Computed values

With DFT-PBE, we obtain for cubic In4 N3 P1 [P-43m] a volume of 18.4 A^3/atom. With DFT-PBE, we obtain for tetragonal B4 C4 La1 Y1 [P4/m] a volume of 11.0 A^3/atom. Experimentally, MgTi2O5 (Cmcm) has a volume of 11.37 Å³/atom (diffraction). Calculations on orthorhombic magnesium titanium oxide MgTi2O5 [Cmc21] with SevenNet-l3i5 (machine-learned potential) yield a volume of 11.7 A^3/atom. With EAM (force field), we obtain for tetragonal TiTaMo6 intermetallic [P4/mmm] (+2% [100] uniaxial strain) a volume of 16.2 A^3/atom.